Computed values

compound; symmetry; system; theory; volume [Å³/atom]; observed
RbZnAs; P6_3/mmc; -; DFT (PBE); 29.4; -
TlCuZrS3; Cmcm; no spin; DFT (r2SCAN); 21.7; -
orthorhombic Ti3Sn; -; -; DFT (PBE); 18.1; -
Cs3Mn2AuO4; Pmna; -; DFT (r2SCAN); 29.9; -
Mn2FeO2(AsO4); P-1; -; r2SCAN+U; 12.0; -
Ni3O4; Pbam; -; r2SCAN+U; 9.4; -
Li9Fe5O14; P-1; -; r2SCAN+U; 8.4; -
Eu2GeS4; Ama2; -; DFT (PBE); 25.0; Eu2GeS4 (P21/m): volume 24.56 Å³/atom (diffraction)